Simulation summary

## Sc2RuFeO6 (P4/mmm, tetragonal)
optB86b-vdW+U+SOC results
magnetic moment per atom: 0.58 μB/atom

## IrNi5 (C2/m, monoclinic)
DFT-PBEsol results
magnetic moment per atom: 0.50 μB/atom

## BeZnTe2 (Pm), Pm order with 58% unlike pairs
TASK results
hole effective mass (harmonic mean over directions): 0.361 mₑ

## Zn2GeO4 (R-3), -3% uniaxial strain along [0001]
r²SCAN+D3(BJ) results
volume: 13.0 A^3/atom
experiment: unstrained Zn2GeO4 (R-3): volume = 13.41 Å³/atom (diffraction)

## Eu4Sb2O (I4/mmm, tetragonal), +2.4% biaxial strain in the (001) plane, other dimensions held
DFT-r2SCAN results
magnetic moment per atom: 4.00 μB/atom

## PuPt2 (Fd-3m)
LDA (VWN) results
DOS within ~0.2 eV of EF: 2.703 states/eV per atom
spin polarization ratio near the Fermi energy: 86.98 %
largest local spin magnetic moment μ_spin: 4.878 μB

## GaPbIO6 (P312, trigonal)
DFT-r2SCAN results
hole effective mass (harmonic mean over directions): 0.650 mₑ
Voigt–Reuss–Hill shear modulus: 46.73 GPa
modulus of elasticity (Hill average): 122.4 GPa
elastic constant C11: 222.3 GPa
elastic constant C12: 107.9 GPa

## MgGaSbS (R3m, rhombohedral)
DFT-r2SCAN results
volume: 26.2 A^3/atom

## C10H10FeN4O10 (P-1, triclinic), at 4.5 GPa
optB88-vdW results
remark: doubtful: the cells may be in different spin or electronic states, so their differences needn't come from the stated change
largest local spin magnetic moment μ_spin: 3.592 μB

## K2GeBr3Cl2I (Cm, monoclinic)
PET-OMat-S (machine-learned potential) results
volume: 33.9 A^3/atom

## AsS2 (C2/m, monoclinic)
vdW-DF results
hole effective mass (harmonic mean over directions): 0.343 mₑ

## orthorhombic SiS2 (Ibam), -1.5% biaxial strain in the (010) plane
RS-DDH results
remark: doubtful: the result may owe much to the strain of another method's geometry
median optical transition energy: 9.629 eV

## ScOBr (Pmmn, orthorhombic)
r²SCAN+D3(BJ) results
length of lattice vector a: 3.546 Å
cell length b: 3.937 Å
c: 8.671 Å
ρ_calc: 3.865 g/cm³
average distance from each atom to its closest neighbor: 2.265 Å
experiment: a = 3.551, b = 3.954, c = 8.7 Å (on the paper's own axes)

## Ge2BiSbTe6 (Cm, monoclinic)
mBEEF results
DOS within ~0.2 eV of EF: 0.327 states/eV per atom

## CsMnSb (P4/nmm, tetragonal), on the lattice of RbMnSb
DFT-PBEsol results
remark: doubtful
hole effective mass (harmonic mean over directions): 0.933 mₑ

## Ni3CuInBi (P-6m2)
PET-OMat-S (machine-learned potential) results
remark: doubtful: the cell is unstable against strain in DFT
elastic constant C11: 65.58 GPa
elastic constant C12: 219.6 GPa
elastic constant C13: 53.14 GPa
elastic constant C33: 205.6 GPa
elastic constant C44: 0.97 GPa

## In2AlP2As (P3m1, trigonal), -1.6% biaxial strain in the (0001) plane
DFT-HSE06 results
length of lattice vector a: 4.046 Å
c: 20.41 Å
ρ_calc: 4.517 g/cm³
average distance from each atom to its closest neighbor: 2.471 Å
smallest first-neighbour distance of phosphorus: 2.356 Å
longest P–neighbour distance in the first coordination sphere: 2.559 Å

## SrAu3Ga (I4mm, tetragonal)
WC results
computed band gap Eg: 0.00 eV

## Li2YLuS4 (I-4m2, tetragonal)
DFT-HSE06 results
computed band gap Eg: 2.95 eV

## C2H5N7O4 (P2_1/c, monoclinic), at 1 GPa
r²SCAN+rVV10 results
volume: 8.6 A^3/atom
experiment: C2H5N7O4 (P21/c) at ambient pressure: volume = 9.37 Å³/atom (153 K, diffraction)

## C4H5N3O2 (P1), at 1.5 GPa
r²SCAN+D3(BJ) results
length of lattice vector a: 3.634 Å
cell length b: 5.524 Å
c: 6.154 Å
ρ_calc: 1.760 g/cm³
average distance from each atom to its closest neighbor: 1.169 Å
smallest first-neighbour distance of hydrogen: 1.078 Å
experiment: C4H5N3O2 (P1): a = 3.898, b = 5.723, c = 6.267 Å (single crystal, 104.8 K, single-crystal X-ray diffraction, on the paper's own axes)

## InGaMgO4 (R3m, rhombohedral), -1.6% biaxial strain in the (0001) plane
PET-OMAD-S+D3(BJ) (machine-learned potential) results
strain energy per atom: 5.640 meV per atom
mean in-plane stress σ∥ (positive = tensile): -4.931 GPa

## Pt3Ni2GeSi4 (Amm2)
DFT-r2SCAN results
ρ_calc: 10.07 g/cm³
average distance from each atom to its closest neighbor: 2.442 Å
length of lattice vector a: 2.711 Å
cell length b: 3.661 Å
c: 29.49 Å
mean distance between the Pt site and its first-shell neighbors: 2.672 Å

## NiCo2HfO6 (R3, rhombohedral), +0.8% biaxial strain in the (0001) plane
HISS results
computed band gap Eg: 3.57 eV

## ZnTiN2 (P3m1, trigonal)
PET-OMat-S (machine-learned potential) results
remark: without LO-TO splitting
highest Γ-point phonon frequency: 688 1/cm

## Mg2BeCd3Te6 (P3m1, trigonal), -0.5% biaxial strain in the (0001) plane
DFT-PBEsol results
hole effective mass (harmonic mean over directions): 0.274 mₑ
strain energy per atom: 0.404 meV per atom
mean in-plane stress σ∥ (positive = tensile): -0.345 GPa

## Na3CrCl6 (P-31c)
DFT-r2SCAN results
magnetic moment per atom: 0.30 μB/atom

## Ca3Ag2Sn (P4/mmm), on the lattice of Ca3Ag2Ga
HISS results
computed band gap Eg: 0.00 eV

## InScN2 (P-3m1)
DFT-HSE06 results
me*: 0.21 mₑ

## CsNpCuS3 (Cmcm, orthorhombic)
HISS results
largest local spin magnetic moment μ_spin: 2.898 μB

## Mo2CrPtN (P4/mmm)
DFT-HSE06 results
remark: doubtful
computed band gap Eg: 0.00 eV

## Fe2CoGe (F-43m, cubic)
WC results
DOS within ~0.2 eV of EF: 0.456 states/eV per atom
mean Fermi speed: 3.904 10⁵ m/s
spin polarization ratio near the Fermi energy: 35.63 %
largest local spin magnetic moment μ_spin: 2.598 μB